L12 YPt3 (Pm-3m): calculated and measured properties

Volume: calculated: PBEsol 16.76 Å³/atom; PET-MAD-S 1.6 (machine-learned potential) 17.31 Å³/atom; RPBE 17.9 Å³/atom; PBE 17.49 Å³/atom; r2SCAN+D3 16.91 Å³/atom; AM05 16.66 Å³/atom; PBE0 17.08 Å³/atom; SevenNet-l3i5 (machine-learned potential) 17.6 Å³/atom; PET-OMat (a learned potential that was trained on PBE), at its own relaxed structure and not DFT's 17.48 Å³/atom; B3LYP 18.04 Å³/atom; LDA 16.37 Å³/atom; r2SCAN 17.19 Å³/atom; HSE06 17.06 Å³/atom; revTPSS 16.83 Å³/atom | expt.: 16.93 Å³/atom (diffraction); 16.84 Å³/atom (diffraction)
Formation energy: calculated: r2SCAN+D4 -1.058 eV/atom; HSE06 -1.136 eV/atom; r2SCAN -1.058 eV/atom; r2SCAN, corrected for spin-orbit coupling -1.01 eV/atom; HSEsol -1.125 eV/atom; optB88-vdW -1.059 eV/atom; r2SCAN+D3 -1.066 eV/atom; RPBE -0.973 eV/atom; LDA -1.024 eV/atom; r2SCAN+rVV10 -1.051 eV/atom; MS2 -0.958 eV/atom; PBE -0.988 eV/atom; rev-vdW-DF2 -1.027 eV/atom; BEEF-vdW -1.008 eV/atom | expt.: -347.6 kJ/mol, or -0.9007 eV/atom (formation enthalpy, direct synthesis calorimetry); -348 kJ/mol, or -0.901 eV per atom (formation enthalpy, give or take 0.021, by direct synthesis calorimetry)
Lattice constant a: calculated: vdW-DF3-opt2 4.094 Å; LAK 4.165 Å; HSE06 4.086 Å; r2SCAN 4.099 Å; r2SCAN0 4.075 Å; vdW-DF2 4.263 Å; PBE 4.123 Å; BEEF-vdW 4.152 Å; PBE0 4.088 Å; revPBE 4.144 Å; HSE06+D3 4.02 Å; LDA 4.033 Å; PBEsol 4.062 Å; r2SCAN+D3 4.075 Å | expt.: 4.075 Å (ordered Cu3Au type); 4.069 Å (diffraction); 4.076 Å